Calculated properties

Crystal  Symmetry  Method  Remark  Result  measured
K2NaFeO2  Ibam  r2SCAN  -  highest magnetic moment on any atom 2.55 μ_B; magnetization 0.00 T; lowest energy among non-FM spin configurations, referenced to FM -59 meV per magnetic atom  -
SrEu(CO3)2  Pm  r2SCAN  the magnetic order is undecided  highest magnetic moment on any atom 6.76 μ_B; magnetization 0.62 T; lowest energy among non-FM spin configurations, referenced to FM 0.0 meV per magnetic atom  -
BiMnO2(OH)  Cc  BEEF-vdW  -  highest magnetic moment on any atom 4.01 μ_B; magnetization 0.00 T; lowest energy among non-FM spin configurations, referenced to FM -54 meV per magnetic atom  -
Li3NiMn4O8 (lithium nickel manganese oxide)  R-3m  r²SCAN+rVV10  -  highest magnetic moment on any atom 4.01 μ_B; magnetization 0.71 T; lowest energy among non-FM spin configurations, referenced to FM -102.1 meV per magnetic atom  -
FeGa2Se4 (iron gallium selenide)  P-42m  r²SCAN+rVV10  -  highest magnetic moment on any atom 3.30 μ_B; magnetization 0.00 T; lowest energy among non-FM spin configurations, referenced to FM -14 meV per magnetic atom  -
Rb2NaMnCl6  P21/c  r²SCAN+U  -  highest magnetic moment on any atom 3.80 μ_B; magnetization 0.17 T; lowest energy among non-FM spin configurations, referenced to FM 5 meV per magnetic atom  -
CuMnBr4 (copper manganese bromide)  I-4  HSE06  -  highest magnetic moment on any atom 4.44 μ_B; magnetization 0.23 T; lowest energy among non-FM spin configurations, referenced to FM 10 meV per magnetic atom  -
GdScB4C4  P4/m  r2SCAN  -  highest magnetic moment on any atom 6.97 μ_B; magnetization 0.00 T; absolute spin polarisation at the Fermi level 0.0 %; lowest energy among non-FM spin configurations, referenced to FM -1 meV per magnetic atom  -
CsNiCl3 (cesium nickel chloride)  Pm-3m  r²SCAN+U  -  highest magnetic moment on any atom 1.67 μ_B; magnetization 0.00 T; lowest energy among non-FM spin configurations, referenced to FM -108 meV per magnetic atom  CsNiCl3 (P63/mmc): ordered moment 0.9 μB (for Ni, neutron diffraction)
NiInF4  Amm2  r²SCAN+U  -  highest magnetic moment on any atom 1.74 μ_B; magnetization 0.00 T; lowest energy among non-FM spin configurations, referenced to FM -29 meV per magnetic atom  -
BeMnSiO4  I-4  r²SCAN+U  -  highest magnetic moment on any atom 4.16 μ_B; magnetization 0.00 T; lowest energy among non-FM spin configurations, referenced to FM -7.1 meV per magnetic atom  -
intermetallic Co6ZnGa  Fm-3m  r2SCAN  -  highest magnetic moment on any atom 1.85 μ_B; magnetization 1.32 T; absolute spin polarisation at the Fermi level 65 %; lowest energy among non-FM spin configurations, referenced to FM 67 meV per magnetic atom  -
Fe5O8  F-43m  r2SCAN  -  highest magnetic moment on any atom 3.67 μ_B; magnetization 0.00 T; absolute spin polarisation at the Fermi level 0.0 %  -
CuF2 (copper fluoride)  Pna21  r2SCAN  -  highest magnetic moment on any atom 0.74 μ_B; magnetization 0.00 T; lowest energy among non-FM spin configurations, referenced to FM -25 meV per magnetic atom  CuF2 (P21/c): ordered moment 0.75 μB (for Cu, at 1.9 K, by neutron diffraction, on a powder)
KTcAs (potassium technetium arsenide)  P4/nmm  r²SCAN+rVV10  the magnetic order is undecided  highest magnetic moment on any atom 0.72 μ_B; magnetization 0.00 T; absolute spin polarisation at the Fermi level 0.0 %; lowest energy among non-FM spin configurations, referenced to FM -1 meV per magnetic atom  -
BaMn2O(PO4)2  C2  r²SCAN+U  the magnetic order is undecided  highest magnetic moment on any atom 3.26 μ_B; magnetization 0.50 T; lowest energy among non-FM spin configurations, referenced to FM 0.0 meV per magnetic atom  -
intermetallic Ba6YCu3  P-3m1  r2SCAN  -  highest magnetic moment on any atom 0.07 μ_B; magnetization 0.01 T; absolute spin polarisation at the Fermi level 35 %; lowest energy among non-FM spin configurations, referenced to FM 71 meV per magnetic atom  -
MoCl3 (molybdenum chloride)  Pmmn  r²SCAN+rVV10  -  highest magnetic moment on any atom 1.35 μ_B; magnetization 0.24 T  -
Ti3Mo2S2 (titanium molybdenum sulfide)  Imm2  r2SCAN  the magnetic order is undecided  highest magnetic moment on any atom 0.20 μ_B; magnetization 0.07 T; absolute spin polarisation at the Fermi level 10 %; lowest energy among non-FM spin configurations, referenced to FM 0.0 meV per magnetic atom  -
Rb4MnTeCl4  Cm  r²SCAN+rVV10  -  highest magnetic moment on any atom 4.44 μ_B; magnetization 0.00 T; lowest energy among non-FM spin configurations, referenced to FM -59 meV per magnetic atom  -
Ni3SiSe  P21/m  r²SCAN+rVV10  the magnetic order is undecided  highest magnetic moment on any atom 0.21 μ_B; magnetization 0.08 T; absolute spin polarisation at the Fermi level 27 %; lowest energy among non-FM spin configurations, referenced to FM 0.0 meV per magnetic atom  -
U2CN  I41/amd  PBE  -  highest magnetic moment on any atom 0.73 μ_B; magnetization 0.00 T; absolute spin polarisation at the Fermi level 0.0 %; lowest energy among non-FM spin configurations, referenced to FM -2 meV per magnetic atom  -
Ti2MnRh5B2 (titanium manganese rhodium boride)  P4/mbm  PBEsol  -  highest magnetic moment on any atom 3.51 μ_B; magnetization 0.00 T; absolute spin polarisation at the Fermi level 0.0 %; lowest energy among non-FM spin configurations, referenced to FM -17 meV per magnetic atom  -
Cs5GdO3Te  Cm  PBE  -  highest magnetic moment on any atom 6.71 μ_B; magnetization 0.21 T; lowest energy among non-FM spin configurations, referenced to FM 0.0 meV per magnetic atom  -
CuCr2S4  Fd-3m  PBE  -  highest magnetic moment on any atom 2.51 μ_B; magnetization 0.49 T; absolute spin polarisation at the Fermi level 79 %; lowest energy among non-FM spin configurations, referenced to FM 52 meV per magnetic atom  saturation moment per atom 0.654 μB (spinel, 4 K)
CaFeO(PO4)  C2/c  r2SCAN  -  highest magnetic moment on any atom 3.66 μ_B; magnetization 0.00 T; lowest energy among non-FM spin configurations, referenced to FM -229 meV per magnetic atom  -
CoCr4VS8 (cobalt chromium vanadium sulfide)  P2/m  r2SCAN  -  highest magnetic moment on any atom 2.64 μ_B; magnetization 0.00 T; lowest energy among non-FM spin configurations, referenced to FM -71 meV per magnetic atom  -
Gd3CNF2  P-3m1  r²SCAN+rVV10  -  highest magnetic moment on any atom 6.94 μ_B; magnetization 2.23 T; lowest energy among non-FM spin configurations, referenced to FM 2 meV per magnetic atom  -
Mn6Pt9Ga4  C2/m  r2SCAN  -  highest magnetic moment on any atom 4.02 μ_B; lowest energy among non-FM spin configurations, referenced to FM -131 meV per magnetic atom  -
TlRhF3 (thallium rhodium fluoride)  Pm-3m  r2SCAN  -  highest magnetic moment on any atom 0.81 μ_B; magnetization 0.15 T; absolute spin polarisation at the Fermi level 100 %; lowest energy among non-FM spin configurations, referenced to FM 66 meV per magnetic atom  -
La2ZnCoO6 (lanthanum zinc cobalt oxide)  R-3  r²SCAN+U  -  highest magnetic moment on any atom 1.07 μ_B; magnetization 0.00 T; lowest energy among non-FM spin configurations, referenced to FM -3 meV per magnetic atom  -
Fe4F13 (iron fluoride)  P4/mmm  r²SCAN+U  -  highest magnetic moment on any atom 4.08 μ_B; magnetization 0.00 T; lowest energy among non-FM spin configurations, referenced to FM -160 meV per magnetic atom  -